Computed values

MoMn₂P₁₂ (C2/c) was studied in r2SCAN, where its mean atomic volume equals 14.5 Å3/atom.
PdGa₂ (Fm3̄m) was studied in r2SCAN, where its mean atomic volume equals 17.3 Å3/atom.
In experiments on Sr2NiMoO6 (I4/m), the volume is 12.16 Å³/atom (diffraction). Within r²SCAN+U, double perovskite Sr₂NiMoO₆ (I4/m) is found to have a mean atomic volume of 12.2 Å3/atom.
Within r2SCAN, Na₃Os₄O₁₂ (Im3̄) is found to have a mean atomic volume of 11.4 Å3/atom.
NiPdTe (Pnma) was studied in PBEsol, where its mean atomic volume equals 16.2 Å3/atom.
Within r2SCAN, Mn₂RhTe₆ (P2₁/c) is found to have a mean atomic volume of 25.8 Å3/atom.
Experiment gives HfGeO4 (I41/a) a volume of 10.34 Å³/atom (diffraction). Within r2SCAN, HfGeO₄ (I4₁/amd) (spin-paired calculation) is found to have a mean atomic volume of 11.6 Å3/atom.
Within r2SCAN, Rb2Zn2O3 (C2/m) is found to have a mean atomic volume of 16.4 Å3/atom.